normal spinel magnesium aluminum oxide
functional: vdW-DF2
E_f: -3.34 eV per atom
experiment: formation enthalpy -2299.1 kJ/mol, or -3.4041 eV/atom (spinel, 298.15 K, about 15% inversion)

D019 YAl3 (P63/mmc)
functional: HSEsol
E_f: -0.50 eV per atom
experiment: formation enthalpy -185.6 kJ/mol (Calvet calorimetry)

orthorhombic SmBiW2O9 (Pnma, no. 62)
functional: HSEsol
E_f: -2.37 eV per atom

jamesonite Pb4FeSb6S14
functional: HSE06 hybrid DFT
E_f: -0.41 eV per atom

L12 Mn3Ir (Pm-3m)
functional: HSEsol
E_f: -0.34 eV per atom

orthorhombic EuZnGeS4 (Fddd, no. 70)
functional: r2SCAN meta-GGA
E_f: -1.12 eV per atom

monoclinic iodine chloride (P2_1/c, no. 14)
functional: vdW-DF3-opt2
E_f: -0.26 eV per atom
experiment: formation enthalpy -8.4 kcal/mol, or -0.182 eV/atom (298 K)

tetragonal CsPb2Br5 (I4/mcm, no. 140)
functional: BEEF-vdW
E_f: -1.23 eV per atom

cubic calcium hexaboride (Pm-3m, no. 221)
functional: DFT (PBEsol)
E_f: -0.39 eV per atom
experiment: formation enthalpy -28.6 kcal/mol (298 K)

trigonal Ba3Bi2TeO9 (P-3c1, no. 165)
functional: r2SCANh
E_f: -2.08 eV per atom

pyrite-type nickel disulfide
functional: optB88-vdW
E_f: -0.34 eV per atom
experiment: formation enthalpy -130 kJ/mol

fluorite calcium fluoride
functional: vdW-DF-cx
E_f: -4.04 eV per atom
experiment: formation enthalpy -290.3 kcal/mol